demicheleite-(Cl) (bismuth sulfide chloride) | r2SCAN meta-GGA | formation energy: -0.78 eV per atom; vs experiment: formation enthalpy = -208 kJ/mol (give or take 0.023, at 298 K, from decomposition pressures)
o-terbium manganite | MS2 | formation energy: -2.84 eV per atom
HoIr2 (Fd-3m) | PBE+D3 | formation energy: -0.81 eV per atom
B3 beryllium sulphide | PET-OMATPES (a learned potential that was trained on r²SCAN), at its own relaxed structure and not DFT's | formation energy: -1.23 eV per atom; vs experiment: formation enthalpy = -56.1 kcal/mol, or -1.22 eV/atom (298 K)
La5Ge3 (P63/mcm, no. 193) | rev-vdW-DF2 | formation energy: -0.71 eV per atom
Mn3Sn (P63/mmc) | AM05 | formation energy: 0.10 eV per atom
CsSbSe2 (P21/c, no. 14) | MS2 | formation energy: -0.76 eV per atom
ZrSiO4 (I41/amd) | MS2 | formation energy: -3.23 eV per atom; vs experiment: formation enthalpy = -3.437 eV/atom (tetragonal)
SbF3 (Ama2) | optB88-vdW | formation energy: -2.45 eV per atom; vs experiment: formation enthalpy = -2.36 eV/atom (298 K)
Dy2Ba3P4S16 (Pbcn, no. 60) | GGA-PBE | formation energy: -1.19 eV per atom
cubic perovskite thallium manganese chloride | HSEsol | formation energy: -1.41 eV per atom
CsCl-type RhY | vdW-DF3-opt2 | formation energy: -0.86 eV per atom; vs experiment: formation enthalpy = -0.7887 eV/atom (powder, direct synthesis calorimetry at 1473 K)
AgCs2F4 (Cmce, no. 64) | PBE+D3 | formation energy: -2.13 eV per atom
FeSi-type OsSi (P213) | HSEsol | formation energy: -0.55 eV per atom; vs experiment: formation enthalpy = -65.2 kJ/mol (298 K)
PbPt (P63/mmc, no. 194) | r²SCAN+D4 | formation energy: -0.29 eV per atom; vs experiment: formation enthalpy = -69.39 kJ/mol (high-temperature direct synthesis calorimetry)
HgBaS2 (Pmc21, no. 26) | revTPSS | formation energy: -1.25 eV per atom
phase II cesium nitrate | r²SCANh | formation energy: -1.05 eV per atom; vs experiment: formation enthalpy = -506 kJ/mol, or -1.05 eV/atom (298 K)
alpha-BaZn2As2 (Pnma) | optB88-vdW | formation energy: -0.75 eV per atom
CaTa2O6 (Pnma) | r2SCAN meta-GGA | formation energy: -3.29 eV per atom
ScGdS3 (Pnma, no. 62) | revPBE | formation energy: -1.94 eV per atom
NaCl-type rubidium bromide | PET-OMATPES (a learned potential that was trained on r²SCAN), at its own relaxed structure and not DFT's | formation energy: -2.05 eV per atom; vs experiment: formation enthalpy = -394.6 kJ/mol (cubic, 298 K)
cobalt tantalate (P42/mnm, no. 136) | PBE+D3 (remark: D3 may have made this false) | formation energy: -2.38 eV per atom
Mn2Nb (P63/mmc, no. 194) | B3LYP | formation energy: 0.09 eV per atom; vs experiment: formation enthalpy = -45.2 kJ/mol, or -0.156 eV per atom (at 298 K, by drop calorimetry)
γ-cuprous chloride | BEEF-vdW | formation energy: -0.49 eV per atom; vs experiment: formation enthalpy = -32.5 kcal/mol (298 K)
tetragonal iron(II) telluride | GGA-PBE | formation energy: -0.07 eV per atom
Bi4Pb7Se13 (C2/m, no. 12) | GGA-PBEsol | formation energy: -0.46 eV per atom
CdNa2Ge2S6 (Cc, no. 9) | PBE0 | formation energy: -0.78 eV per atom
AlB2-type zirconium diboride (P6/mmm, no. 191) | GGA-PBEsol | formation energy: -1.08 eV per atom; vs experiment: formation enthalpy = -326.8 kJ/mol (298 K, fluorine bomb calorimetry)
VCl3 (R-3) | revTPSS (remark: it relaxed far from the starting structure) | formation energy: -1.31 eV per atom; vs experiment: formation enthalpy = -581 kJ/mol (298 K)
H-form tetraphosphorus decaoxide | optB88-vdW | formation energy: -2.00 eV per atom; vs experiment: formation enthalpy = -2984 kJ/mol (hexagonal, 298 K)
double perovskite NbAlCa2O6 | DFT-LDA | formation energy: -3.40 eV per atom
strontiofluorite (strontium fluoride), single point on the r2SCAN geometry | RPA | formation energy: -4.19 eV per atom; vs experiment: formation enthalpy = -1216.3 kJ/mol (298 K)